Calculated properties

B2SbAs (#115) by PBEsol -> Debye characteristic temperature from elastic data 551.3 K
SnPtSe4 (C2/c), sheet, 1 layer by PBE+D3(BJ) -> energy of cleavage 0.44 J/m^2
BAlAsSb (#25), neutral antisite Sb on the As sublattice, cell size N_atoms = 32 by PBEsol -> avg. 1NN radial relaxation around the defect (+ outward, − inward) 0.153 angstrom, maximum host-atom displacement 0.171 angstrom
Ga3SbAs2 (#156), neutral Sb vacancy (site 1 of 2), 48-atom cell, chemical potentials of the pure elements by PBEsol -> energy of formation 2.25 eV
antimony(III) telluride (#166), 2D form, number of layers: 3 by LDA -> IP 4.87 eV
ScBi3O4S2 (#38) by MACE-MPA-0 (machine-learned potential) (remark: doubtful: the cell and its end members may not have kept one structure) -> energy of mixing ΔE_mix (reference states: Bi2O2S and Sc2O2S, both in space group I4/mmm) 44.44 meV/atom
InBi (F-43m), Cd substituting for In, 1 in 16 by PBEsol -> density of states within about 0.4 eV of the Fermi energy 0.152 states/eV per atom
HfGeSi4N8 (#1) by HSE06@PBE -> calculated bandgap energy 3.85 eV
Ga2Al4PAs5 (#156), neutral antisite As on the Ga sublattice (site 1 of 2), cell size N_atoms = 36 by HSE06@PBE -> calculated largest energy gap near the Fermi level 0.635 eV, calculated gap between the highest occupied and lowest unoccupied levels 0.635 eV
MoFeP (Pnma), (010) surface, 3.6 Å film by PBEsol (remark: doubtful) -> density of states within about 0.2 eV of the Fermi energy 1.034 states/eV per atom
L12 PdNi3 (Pm-3m), (111) surface, 8.4 Å film by AM05 -> magnetization M 0.60 μB/atom
Rb3Cr2Cl9 (#194), neutral Rb vacancy (12-fold site), cell size N_atoms = 28 by HSEsol -> calculated largest energy gap near the Fermi level 2.759 eV, calculated gap between the highest occupied and lowest unoccupied levels 0.282 eV, net spin magnetic moment per cell 11 Bohr magnetons, maximum site-projected spin moment 2.666 Bohr magnetons
ottemannite Sn2S3 (Pnma), Bi substituting for Sn (site 1 of 2), 12.5% Bi by r2SCAN (remark: doubtful: this method may have relaxed the cell to another structure than the given one) -> calculated largest energy gap near the Fermi level 0.540 eV [measured: undoped Sn2S3 (Pnma): band gap = 1.1 eV]
Al4P3As (Cm), (010) surface, 9.8 Å film by MS2 (remark: doubtful: it includes the strain energy of another functional's geometry) -> surface formation energy 1.01 J/m^2
ZrScBC2 (#63) by LAK -> density of states within about 0.4 eV of the Fermi energy 0.199 states/eV per atom
CoIr2 (#164), (0001) slab, thickness t = 19.1 Å by PW91 (remark: doubtful: it includes the strain energy of another functional's geometry) -> surface formation energy 2.01 J/m^2
CaAl2Si2, slab cut parallel to the (11-20) plane, thickness: approx. 8 Å by PBE -> E_vac − E_CBM 3.49 eV
TaWC (#156), (11-20) slab, thickness t = 6.1 Å by PBEsol -> density of states within about 0.2 eV of the Fermi energy 0.733 states/eV per atom
hafnium titanate (#12) by PBEsol -> density 6.363 g/cc, mean NN distance 1.947 angstrom, unit cell dimension a 10.78 angstrom, cell parameter along the b axis 3.907 angstrom, lattice parameter c 7.688 angstrom, conventional unit cell angle β 110.6 ° [measured: HfTiO4 (Pbcn): density = 7.21 g/cm³]
PtSSe (#11) by revPBE (remark: doubtful: the average over energy may be far from the value at the Fermi level itself, and can even change the other way) -> density of states within about 0.4 eV of the Fermi energy 0.192 states/eV per atom
platinum digermanide (#58), (100) slab, thickness t = 8.6 Å by rSCAN -> density of states within about 0.2 eV of the Fermi energy 0.592 states/eV per atom
YTlGe (#63), (010) slab, thickness t = 20.7 Å by PBEsol (remark: doubtful: it includes the strain energy of another functional's geometry) -> surface formation energy 0.96 J/m^2
Mg2ZnO3 (#71), (001) slab, thickness t = 13.6 Å by PBEsol -> E_vac − E_CBM 3.04 eV
osmium monosilicide (#146), Os-site Ir (site 2 of 2), biaxial ε_∥ = +1% on (111), 12.5% Ir by PBEsol (remark: doubtful: the moment doesn't fit the electron count, so bands are partly filled on this k-mesh) -> net spin magnetic moment per cell 0.884 Bohr magnetons, maximum site-projected spin moment 0.144 Bohr magnetons
Ca3Hg2 (P4/mbm) by PBEsol -> density of states within about 0.2 eV of the Fermi energy 0.793 states/eV per atom
LiInF4 (#60), (010) slab, thickness t = 17.6 Å by SevenNet-0+D3(BJ) (machine-learned potential) -> surface formation energy 0.67 J/m^2
GeSi3C3Sn (#156), neutral antisite Sn on the Ge sublattice, cell size N_atoms = 32 by RPBE -> density of states within about 0.4 eV of the Fermi energy 0.148 states/eV per atom
MoSe2 (P63/mmc), Ta substituting for Mo, under -2% of biaxial strain in the (0001) plane, 1 in 8 by vdW-DF2 -> calculated largest energy gap near the Fermi level 0.768 eV, calculated gap between the highest occupied and lowest unoccupied levels 0.000 eV [measured: MoSe2 (P63/mmc): band gap = 1.1 eV (n-type)]
SrGa2H2 (#164), neutral Ga vacancy, cell size N_atoms = 30 by PBE -> avg. 1NN radial relaxation around the defect (+ outward, − inward) 0.445 angstrom, maximum host-atom displacement 0.445 angstrom
monoclinic Bi2Pd, (110) slab, thickness t = 8.2 Å by PBEsol -> calculated bandgap energy 0.00 eV [measured: bulk Bi2Pd (C2/m): band gap = 0 eV (a metal, no gap)]
Na5AuO2S (P4/mmm), Zn substituting for Au, 1 in 4 by PBE -> unit cell dimension a 4.595 angstrom, lattice parameter c 8.570 angstrom, average of the 2 shortest interatomic distances from the doping site 1.841 angstrom, change in average atomic volume -0.044 %
tin nitride (#159), Sn-site Ce (site 1 of 2), on 1 of 12 sublattice sites by HSE06 -> calculated largest energy gap near the Fermi level 1.623 eV, calculated gap between the highest occupied and lowest unoccupied levels 1.623 eV [measured: undoped Sn3N4 (γ, spinel, Fd-3m): band gap = 1.55 eV]